Simulation summary

Cs2ClI (space group R-3m) was studied in HSE06@PBE, where its calculated band gap equals 5.17 eV.
Within r²SCAN+D3(BJ)-ATM, MgO2Zn (space group C2/m) (at 7.5 gigapascals) is found to have a calculated band gap of 3.25 eV. Experiment gives MgO2Zn (alloy, P63mc) a band gap of 4.5 eV (film).
Within DFT-LDA, B2Mo3P2W3 (space group Amm2) (-1% isotropic strain within the (001) plane) is found to have a calculated band gap of 0.00 eV.
CuPt-ordered AsIn2P (+1% strain along [0001], no Poisson relaxation) was studied in DFT (PBEsol), where its calculated band gap equals 0.00 eV.
Within HSE06 hybrid DFT, La4O9Y2 (space group R3) is found to have a calculated band gap of 5.50 eV.
cubic CW was studied in r²SCAN+SOC, where its calculated band gap equals 0.00 eV. In experiments on CW (Fm-3m), the band gap is 0 eV (cubic, a metal, no gap).
Within DFT (PBE), HfTi2Si3 (space group Cmmm) (at 4 GPa) is found to have a calculated band gap of 0.00 eV.
Hf3ZrMo8 (space group R3m) (-1.6% biaxial strain in the (0001) plane) was studied in DFT (PBEsol), where its calculated band gap equals 0.00 eV.
MoCu (space group P4/nmm) (on the lattice of TiCu) was studied in DFT (PBE), where its calculated band gap equals 0.00 eV.
Within PBE+D3(BJ), CdCl4Zn (space group P2/m) is found to have a calculated band gap of 3.69 eV.
stishovite (O2Si) (space group P42/mnm) was studied in HSE06@PBE, where its calculated band gap equals 7.16 eV. Measurements on O2Si (P42/mnm) find an optical gap of 8.75 eV (single crystal, 290 K, optical absorption threshold).
A 2D slab of In2SSe (under an in-plane biaxial strain of +1%) was studied in DFT (PBE), where its calculated band gap equals 1.40 eV.
S6SnSr2Zr (space group P-3m1) was studied in DFT (PBE), where its calculated band gap equals 0.80 eV.
Mg2O3Zn (space group P-3m1) (uniaxial strain ∥ [0001]: +2%) was studied in HSE06@PBE, where its calculated band gap equals 4.52 eV.
Within AM05, InGa4P3As2 (space group R3m) is found to have a calculated band gap of 0.73 eV.
NbRu2Ta (space group P4/mmm) (+0.8% isotropic strain within the (001) plane) was studied in DFT (PBE), where its calculated band gap equals 0.00 eV.
AsNb4P3 (space group Cm) (+1.6% isotropic strain within the (100) plane) was studied in DFT (PBE), where its calculated band gap equals 0.00 eV.
C5Hf2Zr3 (space group R-3m) (-1% isotropic strain within the (10-10) plane) was studied in RPBE, where its calculated band gap equals 0.00 eV.
CNZr2 (space group P4/mmm) (+3% isotropic strain within the (100) plane) was studied in r2SCAN meta-GGA, where its calculated band gap equals 0.00 eV.
α-AsGaO4 (space group P3121) (+2% isotropic strain within the (0001) plane) was studied in HSE06@PBE, where its calculated band gap equals 4.84 eV.
Within DFT (PBEsol), C2N2TiW3 (space group P3m1) (uniaxial strain ∥ [1-100]: +1.6%) is found to have a calculated band gap of 0.00 eV.
Ru (+0.75% isotropic strain within the (0001) plane) was studied in optB86b-vdW, where its calculated band gap equals 0.00 eV. As measured, unstrained Ru (P63/mmc) has a band gap of 0 eV (a metal, no gap).
MgS (space group P63mc) was studied in r2SCAN meta-GGA, where its calculated band gap equals 4.14 eV.
Within r2SCAN meta-GGA, HfO6Sr2Zr (space group Fm-3m) is found to have a calculated band gap of 4.11 eV.
CdZnS2 (space group P3m1) (-2.4% uniaxial strain along [0001]) was studied in DFT (PBE), where its calculated band gap equals 1.41 eV.
tetragonal O3PbTi (space group P4mm) was studied in GW (G0W0 from PBE), where its calculated band gap equals 3.24 eV.
GaO6Sr2V (space group Fm-3m) was studied in HSE06 hybrid DFT, where its calculated band gap equals 2.82 eV.
LiMnS2 (space group C2/m) was studied in DFT-LDA (remark: not the ground state), where its calculated band gap equals 0.00 eV.
Within HSE06@PBE, GeSi3 (space group R3m) (-1.5% isotropic strain within the (0001) plane) is found to have a calculated band gap of 0.92 eV.
Ba2CuB2O6 (space group R-3m) (at 12 GPa) was studied in r2SCAN meta-GGA, where its calculated band gap equals 0.00 eV.
MgH4ZnO4 (space group P2/m) (+2.4% biaxial strain in the (100) plane, other dimensions held) was studied in PBE+D3(BJ), where its calculated band gap equals 2.94 eV.
Pt2S3Se (space group P3m1) was studied in HSE06@PBE, where its calculated band gap equals 0.67 eV.